First-principles data

According to r2SCAN, monoclinic CoLa₄Te in C2/c has a mean atomic volume of 32.5 Å^3/atom.
According to r2SCAN+rVV10, triclinic C₉H₆FeO₈ in P1̄ has a mean atomic volume of 11.2 Å^3/atom. In the lab, it shows a volume of 11.81 Å³/atom (100 K, diffraction).
At the r2SCAN level, monoclinic Al₃Pd₄Mg₂ in C2/m shows a mean atomic volume of 15.5 Å^3/atom.
According to r2SCAN, monoclinic Lu₂O₆S in C2/c has a mean atomic volume of 11.2 Å^3/atom.
According to r2SCAN+U, monoclinic CoAg₂Cl₆ in P2₁/c has a mean atomic volume of 23.7 Å^3/atom.
At the r2SCAN+rVV10 level, monoclinic DyCe₂K₃Se₆ in C2/m shows a mean atomic volume of 30.2 Å^3/atom.
At the r2SCAN level, rhombohedral Y₈CSe₄S₃ in R3̄m shows a mean atomic volume of 22.0 Å^3/atom.
At the r2SCAN+rVV10 level, Rb2AgAsS4 in Fddd shows a mean atomic volume of 28.7 Å^3/atom.
At the r2SCAN level, orthorhombic NiTmSi₂ in Cmcm shows a mean atomic volume of 15.6 Å^3/atom.
According to r2SCAN, tetragonal Zn₅Au₄Pt in P4/mmm has a mean atomic volume of 15.3 Å^3/atom.
At the r2SCAN level, tetragonal SnGaO₂F in P4mm shows a mean atomic volume of 13.7 Å^3/atom.
At the r2SCAN level, half-Heusler IrHfSb in F4̄3m shows a mean atomic volume of 20.8 Å^3/atom.
According to r2SCAN, tetragonal Bi₂LaO₄At in P4/mmm has a mean atomic volume of 20.1 Å^3/atom.
According to r2SCAN, tetragonal Ga₄Zn₃ScLa₂ in P4̄m2 has a mean atomic volume of 20.7 Å^3/atom.
According to r2SCAN, tetragonal NbP₂S₈ in P4̄n2 has a mean atomic volume of 25.4 Å^3/atom. In experiments on NbP2S8 (P-4n2), the volume is 23.78 Å³/atom (diffraction).
At the r2SCAN level, tetragonal Ga₂PtNiSr in P4/nmm shows a mean atomic volume of 18.8 Å^3/atom.
At the r2SCAN level, tetragonal Sn₂Ca₅Sb in I4/mcm shows a mean atomic volume of 31.2 Å^3/atom.
At the r2SCAN level, rhombohedral RuAuF₆ in R3̄ shows a mean atomic volume of 14.5 Å^3/atom.
At the r2SCAN level, orthorhombic RhNiMo in Imm2 shows a mean atomic volume of 13.2 Å^3/atom.
According to r2SCAN, monoclinic IrBi₂NaO₆ in P2₁/c has a mean atomic volume of 13.6 Å^3/atom.
At the r2SCAN level, monoclinic ScCuAgF₆ in C2/c shows a mean atomic volume of 14.4 Å^3/atom.
At the r2SCAN level, orthorhombic IrTa₄C₂ in Cmcm shows a mean atomic volume of 13.9 Å^3/atom.
At the r2SCAN level, monoclinic AuLa₃O₆ in P2/m shows a mean atomic volume of 15.5 Å^3/atom.
At the r2SCAN+rVV10 level, Ti2IrSe6 in C2/m shows a mean atomic volume of 21.7 Å^3/atom.
At the r2SCAN level, orthorhombic Pt₂Mg₃Si₂ in Pbcm shows a mean atomic volume of 17.4 Å^3/atom.
According to r2SCAN+U, Ba2Cu2SbO6 in C2/m has a mean atomic volume of 14.7 Å^3/atom.
At the r2SCAN level, cubic Y₂Pb₂O₇ in Fd3̄m shows a mean atomic volume of 13.8 Å^3/atom.
At the r2SCAN+rVV10 level, monoclinic Bi₂LaRb₃Te₆ in C2/m shows a mean atomic volume of 39.1 Å^3/atom.
At the r2SCAN level, CaPt2Zn2 in I4/mmm shows a mean atomic volume of 18.3 Å^3/atom.
According to r2SCAN, monoclinic In₂Zn₄Sc₃ in C2/m has a mean atomic volume of 19.2 Å^3/atom.
At the r2SCAN level, tetragonal Al₈Cr₄Nd in I4/mmm shows a mean atomic volume of 16.6 Å^3/atom.
At the r2SCAN level, orthorhombic Al₂NiMg in Cmcm shows a mean atomic volume of 15.6 Å^3/atom.